{"compound": "tetragonal CrScO2F2", "space_group": "I4_1md", "method": "DFT (r2SCAN)", "maximum local magnetic moment [μB]": 2.34, "magnetization [T]": 0.00, "E(lowest non-FM order) − E(FM) [meV per magnetic atom]": -33}
{"compound": "orthorhombic Fe2BaO2S2", "space_group": "Pmna", "method": "DFT (r2SCAN)", "maximum local magnetic moment [μB]": 3.26, "magnetization [T]": 0.00, "E(lowest non-FM order) − E(FM) [meV per magnetic atom]": -549}
{"compound": "orthorhombic AlZnZr", "space_group": "Imma", "method": "DFT (r2SCAN)", "remark": "the magnetic order is undecided", "maximum local magnetic moment [μB]": 0.37, "magnetization [T]": 0.00, "absolute value of the spin polarization at EF [%]": 0.0, "E(lowest non-FM order) − E(FM) [meV per magnetic atom]": -4}
{"compound": "tetragonal Mn2C", "space_group": "I4_1/amd", "method": "DFT (r2SCAN)", "maximum local magnetic moment [μB]": 3.04, "magnetization [T]": 0.00, "absolute value of the spin polarization at EF [%]": 0.0, "E(lowest non-FM order) − E(FM) [meV per magnetic atom]": -16.5}
{"compound": "orthorhombic IrPdCs2O4", "space_group": "Amm2", "method": "DFT (r2SCAN)", "maximum local magnetic moment [μB]": 1.16, "magnetization [T]": 0.00, "E(lowest non-FM order) − E(FM) [meV per magnetic atom]": -22}
{"compound": "cubic CrLiTe2", "space_group": "Fd-3m", "method": "DFT (r2SCAN)", "maximum local magnetic moment [μB]": 3.23, "magnetization [T]": 0.37, "measured": "CrLiTe2 (P-3m1): ordered moment 3.09 μB (for Cr, 1.8 K, neutron powder diffraction)"}
{"compound": "FeGa2", "space_group": "P42/mmc", "method": "DFT (r2SCAN)", "maximum local magnetic moment [μB]": 2.56, "magnetization [T]": 0.03, "absolute value of the spin polarization at EF [%]": 71, "E(lowest non-FM order) − E(FM) [meV per magnetic atom]": -166.3}
{"compound": "rhombohedral VCrLiF6", "space_group": "R3", "method": "DFT (PBE)", "maximum local magnetic moment [μB]": 2.70, "magnetization [T]": 0.65, "E(lowest non-FM order) − E(FM) [meV per magnetic atom]": 17.2}